Within PBEsol, A15 RhCr3 ((001) biaxial strain, ε = +1%) is found to have a volume per atom of 12 Å³ per atom. Within MACE-MPA-0 (machine-learned potential), tetragonal ordered HfIrCoGa0.5Al0.5 (P-4m2, no. 115) ((001) biaxial strain, ε = -2.4%) is found to have a volume per atom of 15 Å³ per atom. chalcopyrite CdGeAs2 (at 0.5 GPa) was studied in SCAN+rVV10, where its volume per atom equals 25 Å³ per atom. monoclinic AuLaTe2 (Pc, no. 7) was studied in HSE06, where its volume per atom equals 38 Å³ per atom. MgIn2SiN4 (I-42m) (+2.4% biaxial strain in the (001) plane) was studied in MACE-MPA-0+D3(BJ) (machine-learned potential), where its volume per atom equals 13 Å³ per atom. Within PBEsol, tetragonal ScGdSi (I4/mmm, no. 139) is found to have a volume per atom of 22 Å³ per atom. C6H12 (P21/c) (at 1 GPa) was studied in r2SCAN+D3(BJ), where its volume per atom equals 7 Å³ per atom. Experimentally, C6H12 (P21/c) at ambient pressure has a volume of 8.02 Å³/atom (110 K, diffraction). Within PET-OMat-S (machine-learned potential), tetragonal Al3Ni2Ru4Ti2Si (I4mm, no. 107) ((001) biaxial strain, ε = -1%) is found to have a volume per atom of 13 Å³ per atom. Within rigid-ion Morse (force field), monoclinic ordered Mg0.5Zn0.5O (C2/m, no. 12) is found to have a volume per atom of 9 Å³ per atom. monoclinic C16H10HgN4S4 (C2, no. 5) was studied in PET-OMAD-S+D3(BJ) (machine-learned potential), where its volume per atom equals 12 Å³ per atom. Measurements on it find a volume of 12.51 Å³/atom (105 K, diffraction). hexagonal BiIn (P-6m2, no. 187) ([0001] axis strained uniaxially by +1%) was studied in PET-OMAD-S (machine-learned potential) (remark: doubtful: it relaxed to a cell whose proportions differ from the given one's by over 8%), where its volume per atom equals 28 Å³ per atom. In experiments on unstrained BiIn (P4/nmm), the volume is 29.88 Å³/atom (diffraction). Within r2SCAN, FrRb2TaTe4 (I-42m) is found to have a volume per atom of 46 Å³ per atom.